PBEsol on HSE06 bands + spin-orbit coupling gives Mg3ZnO4 in Pmmm (-2% uniaxial strain along [010]) a mean mobility of electrons over crystal directions at 300 K of 226.9 cm²/Vs, an electron mobility along the stress direction at 300 K of 237.1 cm²/Vs and an average electron mobility perpendicular to the stress at 300 K of 221.8 cm²/Vs.
PBEsol on HSE06 bands + spin-orbit coupling gives MgZn2O3 in I-4m2 a mean mobility of electrons over crystal directions at 300 K of 242.0 cm²/Vs, a basal-plane component of the electron mobility tensor at 300 K of 242.5 cm²/Vs and a mobility of electrons parallel to the c axis at T = 300 K of 241.1 cm²/Vs.
In experiments on unstrained PbO (P4/nmm), the electron mobility is 100 cm²/(V s) (300 K, Hall mobility, Hall effect). PBEsol on HSE06 bands + spin-orbit coupling gives PbO in Imm2, no. 44 (biaxially strained by +0.8% in the (001) plane) a mean mobility of electrons over crystal directions at 300 K of 67.28 cm²/Vs, an average electron mobility in the strained plane at 300 K of 74.18 cm²/Vs and an electron mobility μe normal to the strain plane at 300 K of 53.48 cm²/Vs.
PBEsol on HSE06 bands + spin-orbit coupling predicts that argutite (GeO2) (ε_[001] = -1%, uniaxial) has a mean mobility of electrons over crystal directions at 300 K of 399.2 cm²/Vs, an electron mobility along the stress direction at 300 K of 495.3 cm²/Vs and an average electron mobility perpendicular to the stress at 300 K of 351.1 cm²/Vs.
In experiments on SiC (4H, P63mc), the electron mobility is 1000 cm²/(V s) (298 K, undoped). In experiments on unstrained SiC (6H, P63mc), the hole mobility is 40 cm²/(V s) (300 K, drift mobility). PBEsol on HSE06 bands + spin-orbit coupling gives SiC in P-6m2, no. 187 (ε_[0001] = -1%, uniaxial) a mean mobility of electrons over crystal directions at 300 K of 253.2 cm²/Vs, an electron mobility along the stress direction at 300 K of 94.29 cm²/Vs, an average electron mobility perpendicular to the stress at 300 K of 332.7 cm²/Vs, a directionally averaged hole mobility at 300 K of 64.43 cm²/Vs, a 300 K mobility of holes in the loading direction of 30.75 cm²/Vs and a mean transverse hole mobility μh (⊥ loading axis, T = 300 K) of 81.27 cm²/Vs.
PBEsol on HSE06 bands + spin-orbit coupling predicts that KYTe2 in P-3m1, no. 164 has a mean mobility of electrons over crystal directions at 300 K of 18.26 cm²/Vs, a basal-plane component of the electron mobility tensor at 300 K of 25.19 cm²/Vs, a mobility of electrons parallel to the c axis at T = 300 K of 4.405 cm²/Vs, a directionally averaged hole mobility at 300 K of 61.50 cm²/Vs, a hole drift mobility μp (⊥ c, T = 300 K) of 83.39 cm²/Vs and a hole mobility along the c axis at 300 K of 17.72 cm²/Vs.
PBEsol on HSE06 bands + spin-orbit coupling predicts that RbKZn2P2 in P-3m1 has a mean mobility of electrons over crystal directions at 300 K of 334.8 cm²/Vs, a basal-plane component of the electron mobility tensor at 300 K of 383.1 cm²/Vs, a mobility of electrons parallel to the c axis at T = 300 K of 238.1 cm²/Vs, a directionally averaged hole mobility at 300 K of 53.39 cm²/Vs, a hole drift mobility μp (⊥ c, T = 300 K) of 77.78 cm²/Vs and a hole mobility along the c axis at 300 K of 4.629 cm²/Vs.
PBEsol on HSE06 bands + spin-orbit coupling gives AlBN2 in P3m1 a mean mobility of electrons over crystal directions at 300 K of 136.8 cm²/Vs, a basal-plane component of the electron mobility tensor at 300 K of 97.64 cm²/Vs and a mobility of electrons parallel to the c axis at T = 300 K of 215.2 cm²/Vs.
PBEsol on HSE06 bands + spin-orbit coupling predicts that BeS in P-3m1, no. 164 (remark: doubtful) has a mean mobility of electrons over crystal directions at 300 K of 111.8 cm²/Vs, a basal-plane component of the electron mobility tensor at 300 K of 158.9 cm²/Vs and a mobility of electrons parallel to the c axis at T = 300 K of 17.58 cm²/Vs.
PBEsol on HSE06 bands + spin-orbit coupling gives Ga2AlBN4 in P-42m, no. 111 (shear strain of +1.5% between the [100] and [001] directions) a mean mobility of electrons over crystal directions at 300 K of 823.1 cm²/Vs and a directionally averaged hole mobility at 300 K of 82.60 cm²/Vs.
PBEsol on HSE06 bands + spin-orbit coupling gives ordered Sc0.25In0.5Al0.25N in R-3m, no. 166 a mean mobility of electrons over crystal directions at 300 K of 271.6 cm²/Vs, a basal-plane component of the electron mobility tensor at 300 K of 261.4 cm²/Vs and a mobility of electrons parallel to the c axis at T = 300 K of 292.0 cm²/Vs.
PBEsol on HSE06 bands + spin-orbit coupling predicts that Al2BP2As in I-4m2, no. 119 (biaxially strained by -1.6% in the (001) plane) has a mean mobility of electrons over crystal directions at 300 K of 455.0 cm²/Vs, an average electron mobility in the strained plane at 300 K of 633.6 cm²/Vs, an electron mobility μe normal to the strain plane at 300 K of 97.78 cm²/Vs, a directionally averaged hole mobility at 300 K of 422.8 cm²/Vs, an average hole mobility in the strained plane at 300 K of 442.9 cm²/Vs and an out-of-plane hole mobility at 300 K (normal to the strain plane) of 382.7 cm²/Vs.
PBEsol on HSE06 bands + spin-orbit coupling gives ordered Mg0.5Zn0.5O in P-4m2, no. 115 a mean mobility of electrons over crystal directions at 300 K of 217.4 cm²/Vs, a basal-plane component of the electron mobility tensor at 300 K of 218.1 cm²/Vs, a mobility of electrons parallel to the c axis at T = 300 K of 215.8 cm²/Vs, an electron mobility along the stress direction at 300 K of 215.8 cm²/Vs and an average electron mobility perpendicular to the stress at 300 K of 218.1 cm²/Vs.
Experiment gives unstrained CdSe (zincblende, F-43m) a hole mobility of 10 cm²/(V s) (intrinsic). Experiment gives unstrained CdSe (β, F-43m) an electron mobility of 500 cm²/(V s) (single crystal, 300 K, largest measured, nearly pure). PBEsol on HSE06 bands + spin-orbit coupling predicts that zincblende CdSe in F-43m, no. 216 (ε_[111] = -3%, uniaxial) has a mean mobility of electrons over crystal directions at 300 K of 771.2 cm²/Vs, an electron mobility along the stress direction at 300 K of 759.5 cm²/Vs, an average electron mobility perpendicular to the stress at 300 K of 777.0 cm²/Vs, a directionally averaged hole mobility at 300 K of 69.45 cm²/Vs, a 300 K mobility of holes in the loading direction of 127.3 cm²/Vs and a mean transverse hole mobility μh (⊥ loading axis, T = 300 K) of 40.54 cm²/Vs.
PBEsol on HSE06 bands + spin-orbit coupling predicts that ordered Sn0.25Ge0.125Si0.625 in P-42m, no. 111 (ε_[110] = +1.5%, uniaxial) has a mean mobility of electrons over crystal directions at 300 K of 14960 cm²/Vs, an electron mobility along the stress direction at 300 K of 15670 cm²/Vs and an average electron mobility perpendicular to the stress at 300 K of 14600 cm²/Vs.
In experiments on Ga0.5Al0.5N (alloy, P63mc), the electron mobility is 33.6 cm²/(V s) (film, doped, 1.4e+18 carriers per cm³, 295 K, Hall mobility, van der Pauw Hall effect). PBEsol on HSE06 bands + spin-orbit coupling gives ordered Ga0.5Al0.5N in P4/mmm, no. 123 (biaxially strained by -2% in the (100) plane) a mean mobility of electrons over crystal directions at 300 K of 1063 cm²/Vs, an average electron mobility in the strained plane at 300 K of 1120 cm²/Vs and an electron mobility μe normal to the strain plane at 300 K of 948.5 cm²/Vs.